First-principles data

formula; space group; system; measured; functional; remark; result
K2LuGaO4; P2/m; -; -; r²SCAN; doubtful; hole mass (harmonic mean over directions) 1.563 m_e
Ag2CdSiSe4; I-42m; -0.5% uniaxial strain along [001]; -; SevenNet-l3i5+D3(BJ) (machine-learned potential); -; volume 25 Å³/atom
L12 Pd3Pt; -; -; -; rSCAN; -; "density of states within about 0.2 eV of the Fermi level 1.906 states/eV per atom; mean Fermi velocity 2.727 10⁵ m/s"
Pt5Rh; C2/m; +3.6% uniaxial strain along [100], other dimensions held; -; optPBE-vdW; -; "density of states within about 0.2 eV of the Fermi level 2.102 states/eV per atom; energy relative to the unstrained cell 18.21 meV/atom; uniaxial stress, positive in tension 9.780 GPa"
MoPd4; I4/m; -; -; SevenNet-l3i5 (machine-learned potential); -; volume 15 Å³/atom
NbTa3; Fm-3m; -; -; PET-OMAD-S (machine-learned potential); -; "shear modulus (Hill average) 22.97 GPa; Young's modulus (Hill average) 65.92 GPa; elastic constant C11 197.6 GPa; elastic constant C12 154.2 GPa; elastic constant C44 23.83 GPa; Poisson's ratio (Hill average) 0.435"
AlFe3V2; P4/mmm; -; -; PET-OMat-S (machine-learned potential); -; lowest optical phonon at the zone centre (negative if imaginary) 136.5 cm⁻¹
Au2Ti3W; P4/mmm; -; -; vdW-DF-cx; doubtful; largest spin moment on one atom 0.794 μB
Ag2Cu3Pt; P2/m; -; -; r²SCAN; -; density of states within about 0.2 eV of the Fermi level 0.301 states/eV per atom
Rh3Sn; Pm-3m; -; -; HSE06; without LO-TO splitting; top optical phonon 229 cm-1
Au2Si2Y; I4/mmm; -; -; r²SCAN; without LO-TO splitting; top optical phonon 483 cm-1
BrClH2O2PbSr; Cm; -; -; HSE06; -; theoretical band gap 4.4 eV
ClCsF6; R-3; -0.8% biaxial strain in the (0001) plane; -; GGA-PBEsol; doubtful: two programs disagree under PBEsol; lowest optical phonon at the zone centre (negative if imaginary) 45.05 cm⁻¹
H2PtZr2; I4/mmm; -; -; revTPSS; -; density of states within about 0.2 eV of the Fermi level 0.693 states/eV per atom
PdRh; I41/amd; -; -; r²SCAN; without LO-TO splitting; top optical phonon 234 cm-1
As4Hg2PbSn; I-42m; -; -; LDA; -; theoretical band gap 0.0 eV
Hf2N3W; I4/mmm; -; -; HSE06; -; density of states within about 0.2 eV of the Fermi level 0.342 states/eV per atom
GeIn2MgN4; I-42m; -1.5% biaxial strain in the (100) plane; -; PET-OMAD-S (machine-learned potential); without LO-TO splitting; top optical phonon 678 cm-1
InSeZr; P4/nmm; -; -; GGA-PBEsol; -; energy of formation -0.8 eV/atom
TaCo3Zn2; P4/mmm; -; -; PET-OMat-S (machine-learned potential); -; "elastic constant C44 84.90 GPa; Poisson's ratio (Hill average) 0.336; longitudinal speed of sound in a polycrystal 4.829 km/s; transverse speed of sound in a polycrystal 2.403 km/s; elastic Debye temperature 343.5 K"
α-cristobalite-like CO2; P41212; -; CO2 (Pa-3): volume = 14.82 Å³/atom (150 K, diffraction); r2SCAN-L; -; volume 8 Å³/atom
Ir2Ta; P2/m; -; -; r²SCAN; -; "lattice constant a 3.924 Å; lattice constant b 3.866 Å; lattice constant c 6.330 Å; density 20.57 g/cm³; mean distance to the nearest neighbour 2.722 Å; mean distance from Ir to its 12 nearest neighbours 2.775 Å"
Co2PdSn4; R-3m; +2.25% biaxial strain in the (0001) plane, other dimensions held; -; GGA-PBEsol; -; lowest optical phonon at the zone centre (negative if imaginary) 85.08 cm⁻¹
HRhS2; Pmn21; -; -; r2SCAN+D3(BJ); -; lowest optical phonon at the zone centre (negative if imaginary) 98.69 cm⁻¹